Simulation summary

Calculations on Al2K2SO3 (R-3m, #166) with PBE0@PBE yield a computed Eg of 4.82 eV.

With PET-OMat-S (machine-learned potential), we obtain for AlMoCo4 (F-43m) a formation energy of -0.07 eV atom⁻¹.

With MEAM (force field), we obtain for fcc Ca (Fm-3m, #225) (under 8 GPa) an atomic volume of 34.0 Å³/atom. Measurements on Ca (Fm-3m) at ambient pressure find a volume of 43.93 Å³/atom (298 K, diffraction).

With r2SCAN, we obtain for ordered GaP0.5Sb0.5 (P-4m2, #115) (P-4m2 site ordering, fraction of unlike pairs = 50%) an atomic volume of 24.3 Å³/atom.

With BLYP, we obtain for Al3Sc3YN7 (R3m, #160) (remark: doubtful: it includes the strain energy of another functional's geometry) a formation energy of -1.70 eV atom⁻¹.

With r²SCAN+D3(BJ), we obtain for PdPtTe2S2 (Pm, #6) a cell parameter a of 4.792 angstrom, a b-axis length of 3.780 angstrom, a c of 6.976 angstrom, a mass per unit volume of 8.161 g/cm^3, a mean nearest-neighbour distance of 2.497 angstrom and an angle between the a and c axes of the conventional cell of 91.69 °.

Calculations on Ta2Mn2O7 (Fd-3m, #227) with HSEsol (remark: not the ground state) yield a maximum spin magnetic moment on a single atom of 4.627 μ_B.

With PBE, we obtain for PdPtZn2 (P4/mmm) a computed Eg of 0.00 eV.

With PBEsol, we obtain for PtFe2Ru (P4/mmm, #123) (using the RuFe2Ni cell parameters) a density of states within about 0.2 eV of the Fermi energy of 1.495 states/eV per atom, a spin polarization near the Fermi level of -34.24 % and a maximum spin magnetic moment on a single atom of 2.427 μ_B.

With HSE06, we obtain for zinc blende Si0.5Ge0.5 ((001) in-plane biaxial strain of +1.5%) a computed lowest direct band-gap energy E_dir of 1.843 eV.

Calculations on PbCdAg2 (Pmm2, #25) with SevenNet-l3i5 (machine-learned potential) (remark: without LO-TO splitting) yield a highest-frequency Γ mode without LO–TO splitting of 119 cm-1.

With r2SCAN, we obtain for hexagonal close-packed Ru a density of states within about 0.2 eV of the Fermi energy of 0.786 states/eV per atom and an average band velocity magnitude at EF of 6.678 10⁵ m/s.

Calculations on GeHf5N8 (F-43m) with HSE06@PBE yield a computed Eg of 1.87 eV.

Calculations on GaAlSc2O6 (R3, #146) ((0001) in-plane biaxial strain of +3.6%) with PBE yield a strain component in the direction normal to (0001) of -2.621 %.

Calculations on β-Si3N4 (P63/m) (+1% biaxial strain in the (10-10) plane) with PBE+D3 yield a computed lowest direct band-gap energy E_dir of 4.336 eV. As measured, unstrained Si3N4 (c (cubic), Fd-3m) has a band gap of 4.8 eV.

With PBE+D3(BJ), we obtain for BaI2 (P-3m1) an atomic volume of 50.3 Å³/atom. Experimentally, BaI2 (Pnma) has a volume of 42.18 Å³/atom (diffraction).

Calculations on AlGaO3 (R32, #155) with PBEsol0 yield a computed Eg of 6.59 eV. As measured, AlGaO3 (alloy, R-3c) has a band gap of 6.45 eV (film, XPS energy-loss onset).

With PBEsol, we obtain for Cr2ZrHf2N5 (R3m, #160) (+1.5% equibiaxial strain in (0001), other strain components zero) a mean nearest-neighbour distance of 2.171 angstrom, a minimum distance from Zr to its nearest neighbors of 2.251 angstrom and a longest Zr bond length in the first coordination shell of 2.292 angstrom.

Calculations on NbScO4 (P-4m2, #115) with rSCAN yield a computed Eg of 2.25 eV. Experiment gives NbScO4 (monoclinic wolframite-type, P2/c) a band gap of 4.8 eV (powder, UV-vis diffuse reflectance).

With PET-OMat-S+D3(BJ) (machine-learned potential), we obtain for Cs4CdNi3F12 (R-3m) (+2.4% biaxial strain in the (0001) plane) an atomic volume of 17.6 Å³/atom. Measurements on unstrained Cs4CdNi3F12 (R-3m) find a volume of 16.70 Å³/atom (diffraction).

Calculations on InGa2BAs4 (Pm, #6) ((001) in-plane biaxial strain of +3.6%) with HSE06 (remark: doubtful: the step to a band edge, which was taken from another method's bands, may not hold here) yield a computed Eg of 0.33 eV.

Calculations on RbOH (Cmcm, #63) ((001) in-plane biaxial strain of -1%) with PET-OMat-S+D3(BJ) (machine-learned potential) yield a wavenumber of the lowest-lying optical phonon at the Brillouin zone centre (negative if imaginary) of -221.7 cm-1.

With PBE, we obtain for NiAs-type SnIr a computed Eg of 0.00 eV.

With PBEsol, we obtain for Zn2GeHfO6 (R3, #146) ((0001) in-plane biaxial strain of -0.8%) a strain component in the direction normal to (0001) of 0.713 %.

Calculations on WTaN2 (Pmm2, #25) ((001) in-plane biaxial strain of +1.5%) with PBE yield a density of states within about 0.4 eV of the Fermi energy of 0.406 states/eV per atom, an energy relative to the unstrained structure of 11.55 meV/atom and a ⟨σ∥⟩ (tension positive) of 11.15 GPa.

Calculations on CoIrGe2Si2 (R-3m) with SevenNet-l3i5 (machine-learned potential) yield a formation energy of -0.30 eV atom⁻¹.

With PBE, we obtain for In2GaAl3P6 (P3m1) an atomic volume of 22.6 Å³/atom.

Calculations on CuAu-ordered Al0.5Ga0.5As (P-4m2, #115) ((110) in-plane biaxial strain of +1.5%) with HSE06 yield a computed Eg of 1.49 eV.

With r2SCAN, we obtain for WSe3 (Pm-3m, #221) a C44 of 19.50 GPa, a νH of 0.320, an aggregate compressional wave velocity VP of 4.651 km s⁻¹, a speed of sound (shear waves, polycrystal) of 2.393 km s⁻¹ and a Debye temperature ΘD from the average sound velocity of 257.8 K.

With r2SCAN, we obtain for LaAgOS (P3m1) a computed lowest direct band-gap energy E_dir of 0.319 eV.

With LDA, we obtain for Cu2Na2SeTe (P4mm, #99) a cell parameter a of 4.125 angstrom, a c of 6.837 angstrom, a mass per unit volume of 5.418 g/cm^3 and a mean nearest-neighbour distance of 2.677 angstrom.

Calculations on Al4RhNi2Co (P4/mmm, #123) with PET-OMat-S (machine-learned potential) yield an atomic volume of 12.4 Å³/atom.